First-principles data

compound  space group  case  measured  method  remark  magnetic moment per atom [Bohr magnetons per atom]
lead vanadium oxide Pb₃V₄O₁₃  No. 160  -  -  r2SCAN meta-GGA  -  0.0
NaVPO₅  No. 15  spins antiparallel between neighbouring (001) planes  -  GGA-PBEsol  -  0.0
niobium tungsten vanadium oxide NbWV₂O₈  No. 35  -  -  LAK  -  0.3
FeCoPtNi intermetallic  No. 47  +2% equibiaxial strain in (001), other strain components zero  unstrained Fe0.25Co0.25Ni0.25Pt0.25 (alloy, Fm-3m): saturation moment per atom 1.456 μB (50 K, isothermal magnetization curve)  GGA-PBE  -  1.4
silver vanadium fluoride AgVF₆  No. 102  -  -  PBE+U  -  0.0
K₃NiSi₂O₇  No. 194  -  -  PBE+U  -  0.2
copper manganese indium telluride CuMn₂InTe₄  No. 121  -  -  GGA-PBE  -  0.0
H₄CoO₂BrCl  No. 8  spins antiparallel between neighbouring (001) planes  -  AM05  -  0.0
bismuth ruthenium oxide BiRuO₃  No. 160  -  -  GGA-PBEsol  -  0.0
AlMn  Pm-3m  -  -  SCAN  not the ground state  0.0
zirconium vanadium selenide ZrVSe₄  No. 7  +1.6% isotropic strain within the (001) plane  -  DFT-LDA  -  0.2
tantalum manganese aluminum arsenide TaMn₆Al₃As₃  No. 187  -3.6% isotropic strain within the (0001) plane  -  WC  -  0.8
Ba2CuS3  P-6  on the lattice of Ba2CuSe3  -  GGA-PBEsol  -  0.2
lanthanum ruthenium aluminum oxide La₂RuAlO₆  No. 12  -  -  r2SCAN meta-GGA  -  0.1
Co₈Zn₂Al₃ intermetallic  No. 161  -  -  GGA-PBE  -  0.8
manganese iron fluoride MnFeF₄  No. 65  -  -  LDA+U  -  0.2